Simulation summary

compound; symmetry; functional; result; expt.
orthorhombic KTiHf2O6; No. 38; GGA-PBEsol; enthalpy of formation -2.97 eV per atom; -
monoclinic PtPdSi2; No. 11; GGA-PBE; near-Fermi-level density of states (DOS, window half-width ≈ 0.2 eV) 0.251 states/eV per atom; -
tetragonal ordered Mg0.5Zn0.5Te; No. 115; HSE06@PBE; calculated minimum direct energy gap 2.413 eV; -
2H-silver gallate; -; PET-OMAD-S (machine-learned potential); atomic volume 11.9 Å^3/atom; AgGaO2 (Pna21): volume = 13.59 Å³/atom (293 K, diffraction)